DD-r²SCANH gives Bi2Sb2SSeTe4 (Cm) (+1% uniaxial strain along [001]) a theoretical lowest direct band-gap energy E<sub>dir</sub> of 0.701 eV.
When unstrained Ag3PS4 (Pmn21) is measured, the band gap is 2.43 eV (powder, diffuse reflectance). GW (G₀W₀@r²SCAN) gives orthorhombic Ag<sub>3</sub>PS<sub>4</sub> (Pmn2<sub>1</sub>) (-1% isotropic strain within the (100) plane) a theoretical lowest direct band-gap energy E<sub>dir</sub> of 2.245 eV.
DFT-HSE06 predicts that BaGeF6 (R-3m) (on the lattice of BaSiF6) has a theoretical lowest direct band-gap energy E<sub>dir</sub> of 8.738 eV.
DFT (LDA) gives tetragonal CsCd<sub>4</sub>P<sub>2</sub>As (P4/mmm) a theoretical lowest direct band-gap energy E<sub>dir</sub> of 0.288 eV.
DFT-r2SCAN gives CdZn4S4Te (R3m) a theoretical lowest direct band-gap energy E<sub>dir</sub> of 0.613 eV.
HSE06+D3 gives Bi4As2Se3 (P-3m1) (-3% uniaxial strain along [1-100]) a theoretical lowest direct band-gap energy E<sub>dir</sub> of 0.791 eV, an energy relative to the unstrained structure of 6.819 meV/atom and a uniaxial stress (tension positive) of -2.523 GPa.
DFT (LDA) predicts that tetragonal SrAl<sub>2</sub>S<sub>4</sub> (I422) (constrained to the BaAl<sub>2</sub>S<sub>4</sub> lattice) has a theoretical lowest direct band-gap energy E<sub>dir</sub> of 3.727 eV.
HSE06+D3 gives XeCl2 (I4/mmm) (remark: doubtful: two programs disagree under rVV10) a theoretical lowest direct band-gap energy E<sub>dir</sub> of 4.746 eV.
DFT-PBEsol gives tetragonal LiCd<sub>2</sub>GaTe<sub>4</sub> (I-42m) a theoretical lowest direct band-gap energy E<sub>dir</sub> of 1.266 eV.
MVS predicts that triclinic AgCuCdSnSeS<sub>3</sub> (P1) has a theoretical lowest direct band-gap energy E<sub>dir</sub> of 0.816 eV.
HSEsol gives rhombohedral B<sub>5</sub>P<sub>3</sub>Sb<sub>2</sub> (R3m) (+1% isotropic strain within the (0001) plane) a theoretical lowest direct band-gap energy E<sub>dir</sub> of 1.733 eV.
DD-PBE0 predicts that KPN2 (Fd-3m) has a theoretical lowest direct band-gap energy E<sub>dir</sub> of 4.657 eV.
WC predicts that monoclinic GaAlB<sub>2</sub>N<sub>4</sub> (Cm) (-1.6% isotropic strain within the (100) plane) has a theoretical lowest direct band-gap energy E<sub>dir</sub> of 4.033 eV.
Experimentally, Al2S3 (P61) has a band gap of 4.1 eV. DFT-HSE06 gives tetragonal Al<sub>2</sub>S<sub>3</sub> (I4<sub>1</sub>md) a theoretical lowest direct band-gap energy E<sub>dir</sub> of 4.258 eV.
SCAN+rVV10 gives trigonal ZrTi<sub>2</sub>Ni<sub>3</sub>Si<sub>3</sub> (P3m1) (constrained to the ZrTi<sub>2</sub>Pt<sub>3</sub>Si<sub>3</sub> lattice) a theoretical lowest direct band-gap energy E<sub>dir</sub> of 1.108 eV.
DFT-HSE06 predicts that monoclinic CsHF (C2/m) (uniaxial [100] strain of -1.5%) has a theoretical lowest direct band-gap energy E<sub>dir</sub> of 7.291 eV.
HSEsol predicts that rhombohedral GeSi<sub>9</sub> (R3m) has a theoretical lowest direct band-gap energy E<sub>dir</sub> of 2.088 eV and a harmonic mean of the directional hole effective masses of 0.213 m_0.
DFT (LDA) gives rhombohedral SrPbSe<sub>2</sub> (R-3m) a theoretical lowest direct band-gap energy E<sub>dir</sub> of 1.323 eV.
AK13 gives Ruddlesden–Popper Sr<sub>3</sub>Ti<sub>2</sub>O<sub>7</sub> (I4/mmm) a theoretical lowest direct band-gap energy E<sub>dir</sub> of 2.606 eV.
r²SCAN+rVV10 predicts that monoclinic ThSe<sub>2</sub>Cl<sub>2</sub> (C2/m) (-1.5% isotropic strain within the (001) plane) has a theoretical lowest direct band-gap energy E<sub>dir</sub> of 1.465 eV.
HSE12 gives monoclinic ZnCd<sub>2</sub>Al<sub>3</sub>Bi<sub>3</sub>Te<sub>3</sub> (Cm) a theoretical lowest direct band-gap energy E<sub>dir</sub> of 0.938 eV.
optB88-vdW+U predicts that tetragonal K<sub>2</sub>NaNbO<sub>8</sub> (I-42m) has a theoretical lowest direct band-gap energy E<sub>dir</sub> of 2.764 eV.
r²SCAN+rVV10 predicts that 2H-WTe<sub>2</sub> (+1.6% isotropic strain within the (0001) plane) has a theoretical lowest direct band-gap energy E<sub>dir</sub> of 0.916 eV.
DFT-HSE06 gives Li3SbSe3S (Cm) a theoretical lowest direct band-gap energy E<sub>dir</sub> of 2.673 eV.